First-principles data

| Compound | Symmetry | Case | Theory | Remark | Result | expt. |
|---|---|---|---|---|---|---|
| ZrSiO4 | F-43m, #216 | - | PBE | - | mean atomic volume 24 A^3/atom | ZrSiO4 (I41/amd): volume = 10.95 Å³/atom (diffraction) |
| Sr3AlAs3 | Cmce, #64 | -3% axial strain in the [100] direction | r2SCAN | - | mean atomic volume 28 A^3/atom | unstrained Sr3AlAs3 (Cmce): volume = 28.48 Å³/atom (200 K, diffraction) |
| BaSrHf2O6 | R3m, #160 | - | MACE-MPA-0+D3(BJ) (machine-learned potential) | without LO-TO splitting | top zone-centre optical mode 815 1/cm | - |
| Ni6Ge2P | P-62m, #189 | pressure: 2 GPa | LDA | - | mean atomic volume 11 A^3/atom | - |
| PbBr2 | Cmce, #64 | biaxial ε_∥ = +1%, (001) plane | rev-vdW-DF2 | without LO-TO splitting | top zone-centre optical mode 141 1/cm | - |
| Hf2ZrSiO8 | I-4m2, #119 | biaxial ε_∥ = +1.5%, (001) plane | r2SCAN | - | mean atomic volume 12 A^3/atom | - |
| PbSe | Fm-3m | on the lattice of PbS | r2SCAN | - | average nearest-neighbor distance 2.987 Å; average distance from the Se site to its 6 nearest neighbors 2.987 Å | - |
| Mo4S6SeTe | Pm, #6 | pressure: 8 GPa | GFN1-xTB (tight binding) | - | conduction-band effective mass 0.80 m0 | - |